Calculated properties

chalcopyrite copper aluminum sulfide (I-42d) by MS2 → bulk modulus K 88 GPa; vs experiment: bulk modulus 99 GPa (chalcopyrite)
PtHg2 (P4/mmm) by vdW-DF2 → enthalpy of formation 0.2 eV atom⁻¹; vs experiment: formation enthalpy -5.5 kcal/mol, or -0.0795 eV/atom
Lu5Ge3 (P6_3/mcm) by BEEF-vdW → volume 23 Å³ per atom
chalcopyrite zinc germanium arsenide (I-42d) by vdW-DF3-opt2 → enthalpy of formation -0.1 eV atom⁻¹; vs experiment: formation enthalpy -73.2 kJ/mol
D024 HfPd3 (P63/mmc) by DFT (PBE) → enthalpy of formation -0.9 eV atom⁻¹; vs experiment: formation enthalpy -354 kJ/mol (powder, direct synthesis calorimetry)
β-pyrochlore KOs2O6 by AM05 → volume 14 Å³ per atom; vs experiment: volume 14.25 Å³/atom (diffraction)
rhombohedral BiFeO3 (R3c) by vdW-DF3-opt2 → spin magnetic moment of Fe 3.42 μB; vs experiment: ordered moment 3.75 μB (R3c, for Fe)
Mo2S3 (P21/m) by rVV10 → spin magnetic moment of Mo 0.00 μB
CaTe2O5 (P2_1/c) by revPBE+D3 → volume 17 Å³ per atom; vs experiment: volume 16.87 Å³/atom (293 K, diffraction)
Mo (Im-3m) by HSE06 hybrid DFT → a-axis length 3.136 Å; vs experiment: a = 3.147 Å (bcc, high-purity compact metal)
Li2SO4·H2O (P2_1) by r2SCAN+D4 → volume 10 Å³ per atom; vs experiment: volume 10.33 Å³/atom (diffraction)
M'-yttrium tantalate (P2/c) by PBE0 → volume 12 Å³ per atom; vs experiment: volume 12.21 Å³/atom (diffraction)
Cs2Ag2TiS4 (P4_2/mcm) by B3LYP → calculated band gap Eg 3.0 eV; vs experiment: band gap 2.44 eV (optical absorption)
Tl3TaS4 (I-43m), r2SCAN+rVV10 optimized structure by LC-ωPBE → calculated band gap Eg 7.7 eV; vs experiment: band gap 2.7 eV (optical absorption edge)
Fe2P (P-62m) by BEEF-vdW → polycrystalline shear modulus G 99.0 GPa, orientation-averaged Young's modulus 257 GPa, ν_iso 0.300, elastic stiffness c11 350 GPa, elastic stiffness c12 147 GPa, elastic stiffness c13 158 GPa
Na5Al3F14 (P4/mnc) by optB86b-vdW → volume 12 Å³ per atom; vs experiment: volume 11.63 Å³/atom (diffraction)